First-principles data

BEEF-vdW run on Pt6Cu5As (Immm) (remark: doubtful: it includes the strain energy of another functional's geometry) finished: E_form = -0.2 eV per atom
LDA run on rhombohedral GaAl₃As₃Bi (R3m) finished: E_form = -0.2 eV per atom
r2SCAN run on beta-Ba₂TiO₄ finished: E_form = -3.3 eV per atom; vs experiment: formation enthalpy = -2243 kJ/mol
PBEsol run on orthorhombic NiSbAs (Pmn2₁) finished: E_form = -0.3 eV per atom
HSE06 run on tetragonal hafnium zirconium niobium silicide (HfZrNb₂Si₂) (I4mm) (remark: doubtful: it includes the strain energy of another functional's geometry) finished: E_form = -0.8 eV per atom
SevenNet-l3i5 (machine-learned potential) run on monoclinic gallium niobium oxide (GaNbO₄) (P2/c) finished: E_form = -2.2 eV per atom
rSCAN run on tetragonal Ac₄Cd₄AsP₃O₄ (I4mm) (remark: doubtful: it includes the strain energy of another functional's geometry) finished: E_form = -2.0 eV per atom
LDA run on orthorhombic Ga₅SbAs₂Se₃ (Pmm2) (remark: doubtful: it includes the strain energy of another functional's geometry) finished: E_form = -0.4 eV per atom
PBEsol run on tetragonal Au₆CuIn₂ intermetallic (P4₂/mnm) finished: E_form = -0.1 eV per atom
SevenNet-0 (machine-learned potential) run on LaTeO (Cmce) finished: E_form = -2.5 eV per atom
PBEsol run on hexagonal TiPdIn intermetallic (P6̄2m) finished: E_form = -0.5 eV per atom
BEEF-vdW run on Ta3Nb5N8 (P-6m2) (remark: doubtful: it includes the strain energy of another functional's geometry) finished: E_form = -1.0 eV per atom